Simulation summary

formula  space group  system  lab value  method  remark  result
indium antimonide (InSb)  Pmmn  (010) surface plane, film thickness 14.6 Å  bulk InSb (zincblende, F-43m): band gap = 0.18 eV (298 K)  LDA  -  calculated E_gap 0.00 eV
Zr3CN2  P-3m1  neutral N-on-C antisite, 24-atom cell  -  PBEsol  -  average outward relaxation of the first-neighbor shell around the defect 0.008 Å; maximum host-atom displacement Δr_max 0.021 Å
Ti-Ta-Nb-Al compound Ti2TaNbAl12  Pmmm  neutral Ta on the Ti site (Ta_{Ti}), 32-atom cell, chemical potentials of the pure elements  -  rSCAN  doubtful: it includes the strain energy of another functional's geometry  energy of formation 0.22 eV
chalcopyrite CuInS2(110) surface  -  film thickness 7.8 Å  CuInS2 (chalcopyrite, I-42d): electron affinity = 4.04 eV  r²SCAN  -  electron affinity 4.23 eV
Cd6S5Se  Cm  In substituting for Cd (site 1 of 6), 1 in 18  -  PBEsol  -  substitution energy E_sub 0.78 eV
rubidium molybdenum sulfide (Rb4MoS4)  P-43m  -  -  PBE  -  mean atomic volume 34.3 Å^3/atom
cristobalite-like GeSe2  I-42d  (110) surface, 12.2 Å film  -  PBE  -  IP 5.88 eV
zirconium titanium niobium nitride (ZrTi2NbN4)  R3m  -  -  PBEsol  -  K0 297 GPa
chalcopyrite AgAlSe2  I-42d  Hg-for-Al substitution (Hg_{Al}), site fraction 1/8  -  RPBE  doubtful  total magnetic moment per cell 0.001 μB; highest spin moment of any atom 0.000 μB
GeSi5C5Sn  P3m1  Al-for-Si substitution (Al_{Si}) (site 1 of 5), site fraction 1/20  -  LDA  doubtful: it includes the strain energy of another functional's geometry  substitution energy E_sub -0.34 eV
GeBi2S2Te2(10-11) surface  R-3m  film thickness 3.5 Å  -  PBE  -  average nearest-neighbour interatomic distance 2.664 Å; film thickness (nucleus to nucleus) 2.319 Å; shortest interatomic distance 2.488 Å
strontium titanium tin oxide (Sr2TiSnO6)  P4mm  -  -  MACE-MPA-0 (machine-learned potential)  -  formation energy from the elements -2.81 eV/atom
epsilon-TiO  -  -  TiO (Fm-3m): volume = 9.11 Å³/atom (diffraction)  MACE-MPA-0 (machine-learned potential)  -  mean atomic volume 10.3 Å^3/atom
BAs  P63/mmc  sheet, 3 layers  -  rev-vdW-DF2  -  IP 5.14 eV
lithium copper indium telluride (LiCuIn2Te4)  I-4  neutral In on the Li site (In_{Li}), in-plane strain: +2% biaxial, plane: (001), cell size: 32 atoms, μi = μi(pure element)  -  PBE+D4  doubtful: it includes the strain energy of another functional's geometry  energy of formation 2.52 eV
Ga3SbS4  I4/mmm  (100) surface, 10.8 Å film  -  MACE-MPA-0 (machine-learned potential)  -  E_surf 0.03 J/m2
Sb4S3Se3  Pmn21  free-standing 2D crystal, layer count 1  -  PBE+D3(BJ)  -  electron effective mass m* 0.21 m_e
AgAl  P-3m1  -  -  r²SCAN  doubtful  density of electronic states g(E) within roughly 0.2 eV on either side of the Fermi level 0.288 states/eV per atom; mean magnitude of the group velocity on the Fermi surface 7.132 10⁵ m/s
luzonite-type Ga3InP4  P-43m  neutral Ga vacancy (V_{Ga}), cell size N_atoms = 32  -  PBEsol  doubtful: the moment doesn't fit the electron count, so bands are partly filled on this k-mesh  total magnetic moment per cell 0.774 μB; highest spin moment of any atom 0.071 μB
Al3Ga3As4Sb2(010) surface  Cm  film thickness 6.3 Å  -  PBE  -  E_surf 0.64 J/m2
iron cobalt boride (FeCoB2)  Pmn21  neutral B vacancy (V_{B}) (site 1 of 2), cell size N_atoms = 32  -  PBEsol  -  average outward relaxation of the first-neighbor shell around the defect -0.021 Å; maximum host-atom displacement Δr_max 0.062 Å
Ti2C  R-3m  (11-20) surface, 4.6 Å film  -  PBE  -  average nearest-neighbour interatomic distance 2.037 Å; film thickness (nucleus to nucleus) 3.009 Å; shortest interatomic distance 2.015 Å
AlGa3N4  Pm-3m  -  -  PET-OMat-S (machine-learned potential)  -  mean atomic volume 9.4 Å^3/atom
hafnium tin sulfide (HfSnS4)  P-3m1  neutral S on the Sn site (S_{Sn}), cell size N_atoms = 24  -  r²SCAN+D3(BJ)  -  average outward relaxation of the first-neighbor shell around the defect -0.083 Å; maximum host-atom displacement Δr_max 0.085 Å
2H-MoS2  -  Br-for-S substitution (Br_{S}), biaxial ε∥ = +0.75% on (0001), doping level 1/16  -  vdW-DF-cx  doubtful: it includes the strain energy of another functional's geometry  substitution energy E_sub 1.47 eV
Nb-Ru-Al compound NbRu2Al  Fm-3m  (110) surface plane, film thickness 4.3 Å  -  PBEsol  -  WF 4.63 eV
Ni-Al compound NiAl4  R-3m  -  -  LDA  -  calculated E_gap 0.00 eV
WSe2  -  sheet  -  PBEsol  -  electron affinity 3.46 eV
Al5PAs4  Imm2  -  -  PET-OMat-S (machine-learned potential)  without LO-TO splitting  highest phonon wavenumber at q = 0 (without LO–TO splitting) 413 cm^-1
cobalt platinum nickel silicide (CoPt2NiSi2)  R3m  (11-20) surface plane, film thickness 7.7 Å  -  PET-OMat-S (machine-learned potential)  -  E_surf 1.78 J/m2
SiPb  P63mc  Sb-for-Pb substitution (Sb_{Pb}), site fraction 1/18  -  PBE  -  density of electronic states g(E) within roughly 0.4 eV on either side of the Fermi level 0.186 states/eV per atom
SnGeSe4  I-4  In substituting for Sn, 1 in 5  -  PBE  -  a-axis lattice constant 6.092 Å; lattice constant c 10.17 Å; average bond length at the dopant site (4 nearest neighbors) 2.636 Å; atomic volume change ΔΩ/Ω0 -1.774 %